First-principles data

Experiment gives Mg2Er (P63/mmc) an ordered moment of 7.6 μB (for Er, 3.7 K, neutron powder diffraction). HSE predicts that Mg2Er in I41/amd has a DOS near EF (about ±0.4 eV) of 0.778 states/eV per atom, a near-EF spin polarization of 19.71 % and a largest atomic spin magnetic moment of 3.181 μB.